According to r2SCAN meta-GGA, ZrPd in P4/nmm has an energy of formation of -0.62 eV/atom. Experiment gives ZrPd (Cm) a formation enthalpy of -122.6 kJ/mol (high-temperature mixing calorimetry at 1400 K).
According to r2SCAN meta-GGA, TaNi₆In in P4/mmm has an energy of formation of -0.24 eV/atom.
According to r2SCAN meta-GGA, Ti₂TaZrN₄ in I4/mmm has an energy of formation of -1.69 eV/atom.
At the PET-OMAD-S (machine-learned potential) level, Cd3HgS3Te in P3m1 shows an energy of formation of -0.43 eV/atom.
At the HSE06 hybrid DFT level, Ru₇Al in P-6m2 (remark: doubtful: it includes the strain energy of another functional's geometry) shows an energy of formation of -0.10 eV/atom.
At the DFT (PBEsol) level, Ba3SiS5 in I4/mcm shows an energy of formation of -1.80 eV/atom.
According to DFT (PBEsol), ordered Zn₀.₂₅Cd₀.₇₅O in Pmmm has an energy of formation of -1.10 eV/atom.
At the DFT-LDA level, Pb2Zn2SSe3 in R3m shows an energy of formation of -0.47 eV/atom.
According to PET-OMat-S+D3(BJ) (machine-learned potential), CsAgMgTe2 in I-4m2 has an energy of formation of -0.78 eV/atom.
According to HSE06 hybrid DFT, ordered Sn₀.₂₅Si₀.₂₅Ge₀.₅ in P3m1 has an energy of formation of 0.09 eV/atom.
At the DFT (PBEsol) level, CuSbSe in Pnma shows an energy of formation of -0.08 eV/atom.
At the rSCAN level, AuBO₂ in I-42d (remark: doubtful: it includes the strain energy of another functional's geometry) shows an energy of formation of -1.21 eV/atom.
At the r²SCAN-L level, VNiGa₂ in P4/mmm shows an energy of formation of -0.28 eV/atom.
At the RPA@r²SCAN level, Ti₃Co in Immm shows an energy of formation of -0.12 eV/atom.
According to SevenNet-l3i5 (machine-learned potential), Ga₇P₂N₂Sb₃ in R3m has an energy of formation of -0.02 eV/atom.
According to MS2, Pd₆Ge₂S in P-62m (remark: doubtful: it includes the strain energy of another functional's geometry) has an energy of formation of -0.40 eV/atom.
At the DFT-LDA level, Ti₆Al₂N in P-3m1 (remark: doubtful: it includes the strain energy of another functional's geometry) shows an energy of formation of -0.75 eV/atom.
According to r²SCAN+D4, SiTe2 in Ibam has an energy of formation of -0.05 eV/atom.
At the r2SCAN meta-GGA level, gamma′-NbCo₃ shows an energy of formation of 0.00 eV/atom. Measurements on NbCo3 (phase not stated) find a formation enthalpy of -14.1 kcal/mol (298 K).
According to r²SCAN+SOC, Hf₂GaC in R3m (remark: doubtful: it includes the strain energy of another functional's geometry) has an energy of formation of -0.84 eV/atom.
According to PET-MAD-S 1.6 (machine-learned potential), Hg₂SnGeAs₄ in I-42m has an energy of formation of 0.00 eV/atom.
At the DFT (PBEsol) level, SrPd₂Al in Pmmn shows an energy of formation of -0.73 eV/atom.
At the PET-MAD-S 1.6 (machine-learned potential) level, Zr₅Ag in P4/mmm shows an energy of formation of -0.01 eV/atom.
At the DFT (PBEsol) level, MgCuNiAl in F-43m shows an energy of formation of -0.29 eV/atom.
At the PET-OMAD-S (machine-learned potential) level, Rb2CaMgSb2 in P-4m2 shows an energy of formation of -0.70 eV/atom.
At the DFT (PBEsol) level, ordered Na₀.₅Li₀.₅Se in P-6m2 shows an energy of formation of -0.82 eV/atom.
At the r²SCAN+rVV10 level, ZrVSe2Te2 in P3m1 shows an energy of formation of -0.95 eV/atom.
At the HSE06 hybrid DFT level, SrO₂ in C2/c shows an energy of formation of -1.93 eV/atom. Experimentally, SrO2 (I4/mmm) has a formation enthalpy of -641.42 kJ/mol (298 K).
According to MACE-MPA-0 (machine-learned potential), BaAs₂Sb in C2/m has an energy of formation of -0.58 eV/atom.
According to DFT (PBEsol), Pt₂Si in Fm-3m has an energy of formation of -0.74 eV/atom. Experiment gives Pt2Si (I4/mmm) a formation enthalpy of -213.4 kJ/mol.
According to DFT (PBEsol), Cu₂ZnAsS₄ in I-42m has an energy of formation of -0.31 eV/atom.
According to HSE06 hybrid DFT, K₂GaInO₄ in P2/m has an energy of formation of -1.63 eV/atom.